First-principles data

When AgAlS<sub>2</sub> (space group R3m) is calculated with DFT (r2SCAN), the calculated smallest direct gap is 2.240 eV. Measurements on AgAlS2 (I-42d) find a band gap of 3.13 eV (single crystal, room-temperature gap).
When WMo<sub>2</sub>STe<sub>3</sub>Se<sub>2</sub> (space group Cm) (ε<sub>biax</sub> = +3% in the (001) plane) is calculated with RS-DDH, the calculated smallest direct gap is 1.395 eV.
We ran DFT (LDA) on ordered In<sub>0.5</sub>Al<sub>0.5</sub>As<sub>0.25</sub>P<sub>0.75</sub> (space group P-4m2) and found that its calculated smallest direct gap is 1.345 eV.
When SrSbNO<sub>2</sub> (space group Ima2) is calculated with hybrid DFT (HSE06), the calculated smallest direct gap is 1.556 eV.
We ran hybrid DFT (HSE06) on B<sub>3</sub>As<sub>2</sub>Sb (space group I-4m2) ((001) in-plane biaxial strain of +2%, no out-of-plane cell relaxation) and found that its calculated smallest direct gap is 1.446 eV.
We ran hybrid DFT (HSE06) on ordered BaSe<sub>0.25</sub>Te<sub>0.75</sub> (space group Cmmm) and found that its calculated smallest direct gap is 2.355 eV.
We ran rSCAN on half-Heusler NaMgP (space group F-43m) and found that its calculated smallest direct gap is 2.108 eV.
When ordered In<sub>0.25</sub>Al<sub>0.75</sub>P (space group P-4m2) is calculated with SCAN+rVV10, the calculated smallest direct gap is 1.851 eV.